DFT results

At the PBEsol level, NaCd2GaO4 [I-42m] shows a single-crystal elastic constant C13 of 83.07 GPa, a single-crystal elastic constant C33 of 75.95 GPa, a single-crystal elastic constant C44 of 42.72 GPa, a Poisson's ratio ν_H in the Hill approximation of 0.383, a longitudinal acoustic velocity (polycrystalline average) of 4.498 km/s and a polycrystalline shear wave velocity of 1.962 km/s.
At the PBEsol level, Cd4ZnS2Se3 [R3m] shows a hole effective mass (harmonic mean over directions) of 0.201 m₀.
According to LDA, wurtzite zinc(II) oxide [P63mc] (-3% biaxial strain in (10-10), no Poisson relaxation) has a total energy per atom referenced to zero strain of 23.61 meV atom⁻¹ and an average in-plane normal stress (+ tensile, − compressive) of -11.56 GPa.
According to PET-OMAD-S (machine-learned potential), In4AlN5 [I-4m2] (remark: without LO-TO splitting) has a maximum zone-center phonon frequency (no LO-TO splitting) of 638 1/cm.
At the PBEsol level, NaRbTeBr6 [P312] shows a mean clamped-ion dielectric constant of 3.380, a long-wavelength refractive index n_∞ averaged over polarisation directions of 1.839 and an extraordinary minus ordinary refractive index of -0.090.
At the GFN1-xTB (tight binding) level, SnSiGe2 [P3m1] (+1.5% uniaxial strain along [1-100]) shows a V/N of 25.7 Å3/atom.
At the PBEsol level, AgLi2AsS4 [I-42m] shows a V/N of 20.3 Å3/atom.
At the PBEsol level, FeO2 (iron dioxide) [P42nm] (+1.6% strain applied along the [100] axis) shows a net spin moment of 0.00 μB per atom.
At the r²SCAN level, PtGeS [P213] shows a V/N of 17.1 Å3/atom.
According to LDA, RbSe3Br [R3m] has a lowest optical phonon frequency at Γ (imaginary shown as negative) of -47.63 1/cm.
According to PBEsol+D3(BJ), B19 AuCd [Pmma] has a near-Fermi-level density of states (DOS, window half-width ≈ 0.4 eV) of 0.283 states/eV per atom.
At the r²SCAN level, GeGa2O4 [Ama2] (+1% biaxial strain in the (010) plane) shows a lowest optical phonon frequency at Γ (imaginary shown as negative) of 39.35 1/cm, a mean clamped-ion dielectric constant of 3.544 and a long-wavelength refractive index n_∞ averaged over polarisation directions of 1.882.
According to BEEF-vdW, PbZr3Sr4O12 [Im-3m] has a Poisson's ratio ν_H in the Hill approximation of 0.258, a longitudinal acoustic velocity (polycrystalline average) of 6.531 km/s, a polycrystalline shear wave velocity of 3.732 km/s and a Debye temperature (elastic) of 501.3 K.
At the SevenNet-l3i5 (machine-learned potential) level, NbTiB4 [Pmma] (superlattice period 2 + 2) shows a V/N of 9.0 Å3/atom.
According to r²SCAN, MgRuNi2C [P4/mmm] has a near-Fermi-level density of states (DOS, window half-width ≈ 0.2 eV) of 0.251 states/eV per atom.
According to r2SCAN+D4, RbMgCl3 [Pm-3m] (+1% biaxial strain in the (110) plane, other dimensions held) has a total energy per atom referenced to zero strain of 1.342 meV atom⁻¹ and an average in-plane normal stress (+ tensile, − compressive) of 0.844 GPa.
According to r²SCAN, CaCsAs [P4/nmm] has a V/N of 37.3 Å3/atom.
According to LDA, phenacite-type germanium(IV) nitride (at p = 10 GPa) has a mean clamped-ion dielectric constant of 4.808, a long-wavelength refractive index n_∞ averaged over polarisation directions of 2.193 and an extraordinary minus ordinary refractive index of 0.030. Experiment gives Ge3N4 (Fd-3m) at ambient pressure a refractive index of 2.4 (Brillouin scattering combined with laser ultrasonics).
According to HSE06, RuMg3 [P63/mmc] has a lowest optical phonon frequency at Γ (imaginary shown as negative) of 62.46 1/cm.
At the PBEsol level, InTlThF6 [P-6] shows a calculated energy gap of 2.50 eV.
According to HSE06, K4SeSO6 [P3m1] (remark: doubtful: it includes the strain energy of another functional's geometry) has a formation energy referenced to the P-3m1 phases of K2SO3 and K2SeO3 of 1.615 meV atom⁻¹.
According to SevenNet-l3i5 (machine-learned potential), Mg3HgS4 [Cmmm] (+5.4% shear strain between [100] and [010]) has a total energy per atom referenced to zero strain of 6.199 meV atom⁻¹ and a τ of 1.934 GPa.
At the HSE06 level, Y2Ir2Li [Immm] shows a calculated energy gap of 0.00 eV.
According to BEEF-vdW, MgRbAsBr6 [P312] has a V/N of 36.5 Å3/atom.
According to PBEsol, AlGaCu [P4/nmm] has a K_0 of 98 GPa.
According to SevenNet-l3i5 (machine-learned potential), YBiF6 [Fm-3m] has a lowest optical phonon frequency at Γ (imaginary shown as negative) of 40.37 1/cm.
According to r2SCAN+D3(BJ), HfGe2N4 [I-42d] has a V/N of 11.5 Å3/atom.
According to HSE06, YCd2PO6 [R-3] has a calculated energy gap of 3.62 eV.
At the PET-OMat-S (machine-learned potential) level, VTi2C3 [Immm] shows a formation energy per atom of -0.75 eV per atom.
At the LDA level, Ge5Si3 [Cm] (under biaxial strain of -2% in the (010) plane) shows a V/N of 20.8 Å3/atom.
According to ωB97X, ScGe2SbSe5 [Cm] has a calculated energy gap of 5.20 eV.
According to PET-OMAD-S (machine-learned potential), Hg2Cd4STe5 [P3m1] (under biaxial strain of +2% in the (0001) plane) (remark: without LO-TO splitting) has a maximum zone-center phonon frequency (no LO-TO splitting) of 261 1/cm.